Calculated properties

Crystal; Space group; experiment; Theory; Remark; V/N [Å³/atom]
TaH2; Fm-3m; -; rev-vdW-DF2; -; 7.7
zinc-blende CoN; -; -; rev-vdW-DF2; has imaginary modes; 9.5
HgI2-type ZnCl2; -; ZnCl2 (P21/c): volume = 25.33 Å³/atom (diffraction); rev-vdW-DF2; has imaginary modes; 24.4
MnP-type IrSi; -; volume = 13.99 Å³/atom (diffraction); rev-vdW-DF2; has imaginary modes; 14.3